Computed values

Formula	Space group	System	Functional	Calculated E_g^dir [eV]	lab value
PbSiS3	R3c	under uniaxial strain of -2% in the [0001] direction	GW (G₀W₀@PBEsol)	2.270	-
zinc blende gallium(III) phosphide	F-43m	-	GW (G₀W₀@LDA)	2.655	smallest direct gap 2.77 eV (E0 transition)
CdZnSe2	P3m1	pressure: 6 GPa	PBE	0.969	CdZnSe2 (alloy, F-43m) at ambient pressure: band gap 2.1 eV (experimental value quoted from Adachi's 2009 compilation)
wurtzite AlN	P63mc	on the lattice of GaN	WC	3.483	unstrained AlN (wurtzite, P63mc): band gap 6.2 eV (300 K, direct)
ScGaAl2N4	P4/mmm	-	HSEsol	1.880	-
As2SiO5	Cmc21	lattice parameters set to Sb2SiO5 values	PBEsol	3.260	-
MgZnO2	Pmn21	-2.4% uniaxial strain along [001], other dimensions held	PBE	1.739	MgZnO2 (alloy, P63mc): band gap 4.5 eV (film)
NaBiO2	P21/m	-	HSE06@PBE	2.872	-
tetragonal hafnium dioxide	-	-	GW (G₀W₀@LDA)	6.685	HfO2 (phase not stated): smallest direct gap 5.9 eV
ScB2AlN4	P-42m	-	GW (G₀W₀@PBE)	3.801	-
InAlGa2O6	Cm	-	mBJ	4.171	-
cubic sodium niobium oxide	-	-	PBEsol	2.406	NaNbO3 (Pbcm): smallest direct gap 4.45 eV (295 K, spectroscopic ellipsometry)